First-principles data

Cu(CO)(HSO₄) (P2₁/c) | r2SCAN+rVV10 | volume 13 Å³/atom; vs measured: volume = 14.00 Å³/atom (diffraction)
Cd(NO₃)(OH) (P2₁/c) | r2SCAN | volume 11 Å³/atom
Bi3SbSe3 (P21/m) | r2SCAN+rVV10 | volume 32 Å³/atom
KCd₂AlF₈ (P2/m) | r2SCAN | volume 14 Å³/atom
Y₅MgIn₄ (P4/mmm) | r2SCAN | volume 27 Å³/atom
MoMnCo₄ (F4̄3m) | r2SCAN | volume 12 Å³/atom
K3Li2NbF9 (P-3m1) | r2SCAN | volume 14 Å³/atom
potassium amide (KNH₂) (P2₁/m) | r2SCAN+rVV10 | volume 13 Å³/atom; vs measured: volume = 13.86 Å³/atom (diffraction)
Fr₂GeAs₂ (Ibam) | r2SCAN+rVV10 | volume 38 Å³/atom
TlMnNpTe3 (P21/m) | r2SCAN+rVV10 | volume 34 Å³/atom
ScTiAl₄ (F4̄3m) | r2SCAN | volume 17 Å³/atom
Sr₂SF₂ (P3̄m1) | r2SCAN | volume 21 Å³/atom
CaLa₅Y₄ (P4/mmm) | r2SCAN | volume 37 Å³/atom
NpZr₃N₆ (R3̄) | r2SCAN | volume 13 Å³/atom
TiTa₃B₈ (P6/mmm) | r2SCAN | volume 9 Å³/atom
Ba2SrRuO6 (Fm-3m) | r2SCAN | volume 16 Å³/atom
RaAg₂SnS₄ (I222) | r2SCAN+rVV10 | volume 26 Å³/atom
MgNi(TeO3)2 (C2/c) | r2SCAN+U | volume 12 Å³/atom
Mg4MnO5 (C2/m) | r2SCAN+U | volume 10 Å³/atom
ScHfSnC (P63mc) | r2SCAN | volume 18 Å³/atom
CrGe₂Br₆ (C2/m) | r2SCAN+U+rVV10 | volume 28 Å³/atom
La₆InBi (P4/mmm) | r2SCAN | volume 33 Å³/atom
WMnCo₂ (P4/mmm) | r2SCAN | volume 13 Å³/atom
Ca2AuIn8 (P4/mmm) | r2SCAN | volume 25 Å³/atom
La₂ScRh₃Sb₄ (P4̄m2) | r2SCAN | volume 23 Å³/atom
NaTlPuBr₆ (P3̄1c) | r2SCAN+U | volume 37 Å³/atom
NbV3Ga2C2 (P3m1) | r2SCAN | volume 12 Å³/atom
ordered Cs₀.₅Na₀.₅GeCl₃ (C2/c) | r2SCAN+rVV10 | volume 30 Å³/atom
Cu₂MgF₈ (P2₁/c) | r2SCAN | volume 12 Å³/atom
VRe₂Se₄ (P1) | r2SCAN | volume 21 Å³/atom
Gd3Ni6Al2 (Im-3m) | r2SCAN | volume 16 Å³/atom; vs measured: volume = 16.43 Å³/atom (diffraction)
SrMgZn₂Ge₂ (P3̄m1) | r2SCAN | volume 21 Å³/atom